Calculated properties

tetragonal Mn₄Al₂B₄O₁₂Te [I4̄2m, #121]; r2SCAN+U; shear modulus 56 GPa; Young's modulus 149 GPa
orthorhombic CdCoMn₂Ti₂O₈ [Imm2, #44]; r2SCAN+U; shear modulus 50 GPa; Young's modulus 134 GPa
orthorhombic FeMoF₇ [Imma, #74]; r2SCAN+U; shear modulus 19 GPa; Young's modulus 46 GPa
orthorhombic Sr₂RhO₅ [Pna2₁, #33]; r2SCAN meta-GGA; shear modulus 48 GPa; Young's modulus 124 GPa
hexagonal Co₃PdSb₄ [P6₃/mmc, #194]; r2SCAN meta-GGA; shear modulus 63 GPa; Young's modulus 158 GPa
tetragonal MnRu₂Ga₂Ge [P4mm, #99]; r2SCAN meta-GGA; shear modulus 58 GPa; Young's modulus 154 GPa
YCrO3 [Pnma]; r2SCAN+U; shear modulus 106 GPa; Young's modulus 272 GPa
monoclinic Ti₆V₆N₁₁ [C2/m, #12]; r2SCAN meta-GGA; shear modulus 174 GPa; Young's modulus 418 GPa
orthorhombic Re₂Ru₃Os₂Ir₅ [Amm2, #38]; r2SCAN meta-GGA; shear modulus 225 GPa; Young's modulus 564 GPa
tetragonal IrOs₂O₆ [P4₂/mnm, #136]; r2SCAN meta-GGA; shear modulus 104 GPa; Young's modulus 280 GPa
tetragonal W₄Si [I4/m, #87]; r2SCAN meta-GGA; shear modulus 117 GPa; Young's modulus 310 GPa
cubic Mn₂₂GaB₆ [Fm3̄m, #225]; r2SCAN meta-GGA; shear modulus 112 GPa; Young's modulus 250 GPa
triclinic NaLi₄Sc₆Cr₃O₆(CO₃)₁₀ [P1, #1]; r2SCAN meta-GGA; shear modulus 38 GPa; Young's modulus 97 GPa
orthorhombic TaOsIr [Pnma, #62]; r2SCAN meta-GGA; shear modulus 163 GPa; Young's modulus 418 GPa
trigonal YCuTeS [P3m1, #156]; r2SCAN+rVV10; shear modulus 26 GPa; Young's modulus 70 GPa
rhombohedral SrYMgZr₂N₅ [R3m, #160]; r2SCAN meta-GGA; shear modulus 112 GPa; Young's modulus 275 GPa
orthorhombic V₃O₅F [Pmn2₁, #31]; r2SCAN+U; shear modulus 93 GPa; Young's modulus 239 GPa
tetragonal Fe₂AlB₂ [I4₁/amd, #141]; r2SCAN meta-GGA; shear modulus 156 GPa; Young's modulus 382 GPa [measured: Fe2AlB2 (Cmmm): shear modulus = 107.7 GPa (298 K, mechanical resonance), Young's modulus = 264.5 GPa (298 K, mechanical resonance)]
trigonal Na₂In₃Bi₃ [P3m1, #156]; DFT (PBEsol); shear modulus 11 GPa; Young's modulus 28 GPa
rhombohedral Sr₇Sn(BO₃)₆ [R3̄, #148]; r2SCAN meta-GGA; shear modulus 40 GPa; Young's modulus 100 GPa
orthorhombic beryllium aluminium oxide [Pnma, #62]; r2SCAN meta-GGA; shear modulus 163 GPa; Young's modulus 398 GPa [measured: shear modulus = 160 GPa (chrysoberyl, single crystal, 298 K, isotropic average), Young's modulus = 446 GPa]
hexagonal rhenium monocarbide [P6̄m2, #187]; r2SCAN meta-GGA; shear modulus 256 GPa; Young's modulus 643 GPa
ScNbN2 [P63/mmc]; r2SCAN meta-GGA; shear modulus 203 GPa; Young's modulus 491 GPa
monoclinic MoO₂Cl [Cm, #8]; r2SCAN+rVV10; shear modulus 26 GPa; Young's modulus 66 GPa
orthorhombic CdBiAs [I2₁2₁2₁, #24]; r2SCAN+rVV10; shear modulus 18 GPa; Young's modulus 46 GPa
rhombohedral Ni₆FeO₇ [R3̄, #148]; r2SCAN+U; shear modulus 98 GPa; Young's modulus 254 GPa